Simulation summary

formula, symmetry, case, functional, remark, result, observed
SnZnS2 (tin zinc sulfide), P6_3mc, -, r2SCAN+rVV10, -, a 3.802 angstrom; cell length c 14.88 angstrom, -
TiSi6C7, Imm2, -, HSE06, -, computed maximum gap around the Fermi energy 2.015 eV; computed E_LUMO − E_HOMO 2.015 eV, -
La2Ni3Si2 (lanthanum nickel silicide), C2/m, "(001) slab, d_slab = 5.9 Å", r2SCAN, -, mean nearest-neighbor separation 2.491 angstrom; geometric slab thickness excluding atomic radii 4.640 angstrom; smallest interatomic separation 2.251 angstrom, -
MgCd4S5 (magnesium cadmium sulfide), I-4m2, "(100) slab, d_slab = 8.2 Å", PBEsol, -, surface energy per unit area 0.46 J/m2, -
intermetallic Y3Au2Zn3, -, "(010) surface slab, slab thickness of about 10 Å, indexed in the ordered cell, Y atoms nearest the surface replaced with Gd", r2SCAN, -, computed band gap Eg 0.00 eV, -
Li2BaAs2, I4/mmm, -, HISS, -, computed maximum gap around the Fermi energy 0.798 eV; computed E_LUMO − E_HOMO 0.798 eV, -
SrSbO2Cl, Cmcm, "neutral antimony vacancy, cell size N_atoms = 30", PBEsol, -, net spin magnetic moment per cell 1 Bohr magnetons; maximum local spin moment 0.107 Bohr magnetons, -
intermetallic Y2CoIn, Cmcm, -, r2SCAN, -, DOS within ~0.4 eV of EF 0.771 states/eV per atom, -
AgBC4N4, P-43m, "Zr substituting for Ag, 1 in 4", AM05, -, net spin magnetic moment per cell 0.999 Bohr magnetons; maximum local spin moment 0.414 Bohr magnetons, -
intermetallic Nb2Pt2Ag5Pd3, Cm, -, PET-MAD-S 1.6 (machine-learned potential), -, heat of formation -0.15 eV per atom, -
Pt5Al3, Pbam, "Ni substituting for Al (next to 2 Al and 10 Pt), 1 in 12", HSE06, -, substitution energy E_sub 2.24 eV, -
γ-H4NI, -, -, HISS, -, computed band gap Eg 5.24 eV, -
V5GaAl2, I4/mmm, "(100) surface, 3.7 Å film", PBEsol, -, DOS within ~0.2 eV of EF 1.265 states/eV per atom, -
intermetallic Ir8Pd (100) surface, I4/mmm, d_slab = 8.1 Å, PBEsol, -, DOS within ~0.2 eV of EF 1.244 states/eV per atom, -
Be2Si2As3P, C2, -, GAM, -, bulk modulus B 77 GPa, -
intermetallic CrPt6In, P4/mmm, "lead substitutional on indium, 1 in every 4 substituted", r2SCAN, -, a 3.965 angstrom; cell length c 7.951 angstrom; mean dopant–neighbour distance over the 12 closest atoms 2.875 angstrom; relative change in volume per atom 0.832 %, -
GaTi2C MAX phase, -, "selenium substitutional on carbon, 1 in every 8 substituted", LDA, doubtful: it includes the strain energy of another functional's geometry, substitution energy E_sub 2.24 eV, -
intermetallic ZrZn3, P6_3/mmc, "neutral zinc vacancy, cell size N_atoms = 24", HSE06, -, DOS within ~0.4 eV of EF 0.353 states/eV per atom, -
intermetallic ZrPd3, I4/mmm, "neutral palladium vacancy (site 2 of 2), cell size N_atoms = 32", LDA, -, DOS within ~0.4 eV of EF 0.484 states/eV per atom, -
CuIn2Sb2 (copper indium antimonide), P2_1/c, "(001) slab, d_slab = 5.6 Å", r2SCAN, -, surface energy per unit area 0.34 J/m2, -
Fe2O3 (iron oxide), R-3c, "(10-11) slab, d_slab = 7.8 Å", BEEF-vdW, -, magnetization M 0.80 μ_B/atom, -
intermetallic TbAl2, I4_1/amd, -, PBEsol, -, magnetization M 2.06 μ_B/atom, "TbAl2 (Fd-3m): saturation moment per atom 2.987 μB (polycrystal, 2 K, SQUID magnetometry)"
CsMoO3, P21/m, "(110) surface, 8.0 Å film", r2SCAN, -, computed band gap Eg 1.53 eV, -
Sr2In2O5 (strontium indium oxide), -, "(100) surface slab, slab thickness of about 14 Å, indexed in the ordered cell, Sr atoms nearest the surface replaced with Pb", PBEsol, -, E_vac − E_CBM 3.13 eV, -
Al2Ga4PAs5, P1, "neutral aluminum vacancy (site 1 of 2), relative to the pure elements, supercell of 24 atoms", PBEsol, doubtful, E_form 3.60 eV, -
rock-salt GaN, Fm-3m, "Co substituting for Ga, 6.25% Co", HSE06, -, computed maximum gap around the Fermi energy 2.095 eV; computed E_LUMO − E_HOMO 2.095 eV, "undoped GaN (P63mc): band gap 3.36 eV (300 K, direct)"
Hf3PtSe8 (hafnium platinum selenide), C2/m, -, r2SCAN+D3(BJ)-ATM, -, computed min. direct gap 0.851 eV, -
V2MoCr, Fm-3m, -, PBEsol, -, bulk modulus B 238 GPa, -
MnCoGe, P31m, "neutral Ge vacancy (next to 6 Co and 3 Mn), 27-atom cell", PBEsol, -, average outward relaxation of the first-neighbor shell around the defect -0.231 angstrom; maximum host-atom displacement 0.369 angstrom, -
MgPb4Se4S, I4, -, r2SCAN, -, mass per unit volume 7.247 g cm⁻³; mean nearest-neighbor separation 2.780 angstrom; a 9.457 angstrom; cell length c 6.154 angstrom; mean nearest-neighbour (NN) distance of sulfur for a coordination number of 6 2.976 angstrom; mean nearest-neighbour (NN) distance of selenium for a coordination number of 6 3.043 angstrom, -
BaTiNiP2 (barium titanium nickel phosphide), I-4m2, -, SOGGA11-X, -, computed maximum gap around the Fermi energy 1.799 eV; computed E_LUMO − E_HOMO 1.799 eV, -
intermetallic TiMo2, P-3m1, -, PBEsol, -, V/N 15.3 Å^3/atom, -